Calculated properties

## HgAuTe2 (R-3m)
r²SCAN results
volume: 26 Å³ per atom

## GeSi2O6 (C2/c)
r²SCAN results
computed E_g^dir: 5.62 eV

## diindium monoxide (Cccm, #66)
r²SCAN results
density ρ: 6.04 g/cm3
cohesive energy: 3.51 eV atom⁻¹
total density of states (TDOS) at E_F: 0.06 per eV per atom
measured: In2O (phase not stated): density 6.99 g/cm³

## Cd1 F1 Na1 O1 (P4/mmm, #123)
r2SCAN+rVV10 results
shear modulus: 45 GPa
Young modulus: 116 GPa

## Ir1 Mg3 O6 (P2_1/c, #14)
r²SCAN results
volume: 10 Å³ per atom

## Ga2 Mg2 O3 (P-3m1, #164)
r²SCAN results
volume: 12 Å³ per atom

## calcite-type iron(III) borate (R-3c, #167)
r2SCAN+U results
volume: 9 Å³ per atom
measured: volume 8.95 Å³/atom (diffraction)

## Ag5HgIn2 (Amm2)
r2SCAN+rVV10 results
volume: 19 Å³ per atom

## cubic Ba2BiSbO6 (311) surface
r²SCAN results
surface energy σ: 1.0 J m⁻²

## Bi1 Hf1 In1 Se1 (Cmm2, #35)
r2SCAN+rVV10 results
density ρ: 9.72 g/cm3
energy relative to the most stable decomposition products: 44 meV/atom
cohesive energy: 4.31 eV atom⁻¹
total density of states (TDOS) at E_F: 0.21 per eV per atom

## Al1 Ge1 Mn6 Ti4 (P-3m1, #164)
PBEsol results
density ρ: 6.73 g/cm3
energy relative to the most stable decomposition products: 39 meV/atom
total density of states (TDOS) at E_F: 0.82 per eV per atom

## Ba2 Si7 Sr3 (11-21) surface (P-62m, #189)
r²SCAN results
surface energy σ: 0.6 J m⁻²